DFT results

- (11-20) InAl3As2Sb2 surface (space group P3m1), film 6.4 angstroms in thickness: HSE03 IP 5.34 eV
- Zr2TaS6 (space group C2/m), ultrathin sheet, 1-layer: rVV10 D(E) averaged from about 0.2 eV below to about 0.2 eV above EF 0.372 states/eV per atom
- copper zinc silicon sulfide (space group Pmn2_1), Si-site As (AsSi), 1/4 substitution: PBEsol (remark: doubtful: the moment doesn't fit the electron count, so bands are partly filled on this k-mesh) net spin magnetisation per cell 0.712 μB, largest single-site spin moment (m_max) 0.084 μB
- Zn2WO4 (space group C2/c), P substituting for O (3-fold site), 1 in 16: TASK calculated maximum gap around the Fermi energy 0.414 eV, calculated E_gap (HOMO-LUMO) 0.000 eV
- (100) Y2Rh2Zn surface (space group Immm), film 10.2 angstroms in thickness: PBEsol E_surf 1.53 J m⁻²
- Co3NiO8 (space group R-3m), sheet, 2 layers: r²SCAN+rVV10 D(E) averaged from about 0.2 eV below to about 0.2 eV above EF 0.500 states/eV per atom, spin polarization around the Fermi energy -98.57 %, largest single-site spin moment (m_max) 0.741 μB
- (110) Ca2Zn3Ge surface (space group Pmc2_1), film 7.6 angstroms in thickness: PET-OMAD-S (machine-learned potential) E_surf 1.07 J m⁻²
- La2AlSi (space group Pmc21), (010) surface, 12.1 Å film: r2SCAN electron work function 3.30 eV
- CdHg5S3Se3 (space group Cm): B3LYP (remark: doubtful: it includes the strain energy of another functional's geometry) ΔE_mix vs. R3m Hg2SSe and R3m Cd2SSe 8.378 meV per atom
- ZrRhAs (space group P-62m), (10-10) surface, 17.2 Å film: HSEsol (remark: doubtful: it includes the strain energy of another functional's geometry) E_surf 2.30 J m⁻²
- DyCuAs2 (space group P4/nmm): r2SCAN total magnetic moment per atom 1.22 Bohr magnetons per atom
- (110) chalcopyrite GaAlAs2 surface, film 10.0 angstroms in thickness: PBEsol IP 5.14 eV
- pilsenite (Bi4Te3): r2SCAN cell length a 4.469 Å, c-axis lattice parameter 43.65 Å [experiment: a = 4.446, c = 41.94 Å (pilsenite, X-ray diffraction)]
- B4N3P (space group Amm2), P-site Si (SiP), 1/8 substitution: HSE06 calculated maximum gap around the Fermi energy 0.207 eV, calculated E_gap (HOMO-LUMO) 0.000 eV
- β-PtO2 (space group Pnnm): GW (G0W0@r²SCAN) (remark: doubtful: the step to a band edge, which was taken from another method's bands, may not hold here) calculated maximum gap around the Fermi energy 1.415 eV, calculated E_gap (HOMO-LUMO) 1.415 eV [experiment: PtO2 (P-3m1): band gap 1.8 eV (nanostructure, quoted from Jin et al.)]
- Zr2Ti2CrN5 (space group I4mm), (110) surface, 8.7 Å film: PBEsol (remark: not the ground state) E_surf 1.28 J m⁻²
- (110) Sr4CaO5 surface (space group I4/m), film 5.6 angstroms in thickness: PBEsol E_surf 0.96 J m⁻²
- CdAl4As4Se (space group Cm): r2SCAN strong-absorption edge at α = 10 × 10⁴ cm⁻¹ 3.057 eV, reflectance at 589 nm 27.11 %, n(589 nm) 3.172, optical extinction coefficient at a wavelength of 589 nm 0.001, n(193 nm) 1.524, optical extinction coefficient at a wavelength of 193 nm 2.443
- Al5N4As (space group Cm): optB86b-vdW D(E) averaged from about 0.4 eV below to about 0.4 eV above EF 0.090 states/eV per atom
- CsLi2Sb (space group Pmmn): r²SCAN+SOC CBM effective mass 0.28 mₑ
- Rb2NaIrBr6 (space group P-3m1): MS0 (remark: doubtful: it includes the strain energy of another functional's geometry) formation enthalpy -1.28 eV/atom
- (110) TiTe4 surface (space group P4/mcc), film 13.7 angstroms in thickness: r²SCAN+SOC electron work function 4.46 eV
- MgBeGe2P3Sb (space group P1): PBEsol V/N 21.3 Å³/atom
- Cd3Hg3Se2Te4 (space group P1), neutral H interstitial defect (H_i), pure-element reservoirs, 24-atom supercell: LDA (remark: doubtful: it includes the strain energy of another functional's geometry) energy of formation 0.72 eV
- (001) arsenopyrite-type FeAsTe surface, film 11.2 angstroms in thickness: EV93 electron work function 4.16 eV
- Cs2AgAuCl2F4 (space group Fmmm): r2SCAN (remark: doubtful: the cell and its end members may not have kept one structure) ΔE_mix vs. I4/mmm Cs2AgAuF6 and I4/mmm Cs2AgAuCl6 42.48 meV per atom
- ZrTaSeTe3 (space group P3m1), neutral Te-on-Ta antisite, 24-atom cell: rVV10 D(E) averaged from about 0.4 eV below to about 0.4 eV above EF 0.480 states/eV per atom
- (0001) Ni2Sn3 surface (space group P6_3/mmc), film 12.4 angstroms in thickness: PBEsol E_surf 0.95 J m⁻²
- Cd3Hg3S4Se2 (space group P3m1), neutral Cd vacancy (VCd) (next to 3 S and 1 Se), pure-element reservoirs, 36-atom supercell: PET-OMat-S (machine-learned potential) energy of formation 3.45 eV
- Lu4SnGe3O14 (space group R-3m): HSE06 strong-absorption edge at α = 10 × 10⁴ cm⁻¹ 6.379 eV, reflectance at 589 nm 10.54 %, n(589 nm) 1.961, optical extinction coefficient at a wavelength of 589 nm 0.000, n(193 nm) 2.412, optical extinction coefficient at a wavelength of 193 nm 0.162
- beryllium carbide (space group Fm-3m): r2SCAN mh* (harmonic average over directions) 0.296 mₑ, modulus of rigidity (Hill average) 242.8 GPa, Hill-averaged Young's modulus 523.6 GPa, elastic stiffness constant C11 606.0 GPa, elastic stiffness constant C12 7.44 GPa, elastic stiffness constant C44 211.0 GPa [experiment: Young's modulus 343 GPa (cubic, 293 K)]
- silver indium selenide (space group R-3m), In-site Pb (PbIn), 1/7 substitution: LAK (remark: doubtful: it includes the strain energy of another functional's geometry) ΔE_sub 0.76 eV